Calculated properties

formula  symmetry  method  result  measured
Mn2TiVO6  P1  r2SCAN+U  mass density 4.70 g/cc  -
CoMnF6  C2/c, monoclinic  r2SCAN+U  largest local moment 3.24 μ_B; volume magnetization μ_0M 0.00 T; lowest energy among non-FM spin configurations, referenced to FM -73 meV per magnetic atom  -
bronze-phase titanium dioxide  -  r2SCANh  average volume per atom 11.9 Å^3/atom  TiO2 (P42/mnm): volume = 10.39 Å³/atom (diffraction)
Mn2AsBr  R-3m, rhombohedral  r2SCAN+U+rVV10  mass density 4.25 g/cc  -
Cs4Rb3Ni2F11  I4/mmm  r2SCAN+U  enthalpy of formation -2.76 eV atom⁻¹  -
SmTl3  Pm-3m, cubic  r2SCAN  mass density 11.72 g/cc; decomposition energy (negative if stable) -50 meV atom⁻¹; DOS at the Fermi level 0.45 per eV per atom  -
TiMnFeSi  F-43m  r2SCAN  mass density 6.72 g/cc; decomposition energy (negative if stable) 101 meV atom⁻¹; cohesive energy 4.72 eV atom⁻¹; DOS at the Fermi level 0.73 per eV per atom  -
K2AuH4  I4/mmm, tetragonal  r2SCAN  magnetic moment per atom 0.00 μ_B/atom  -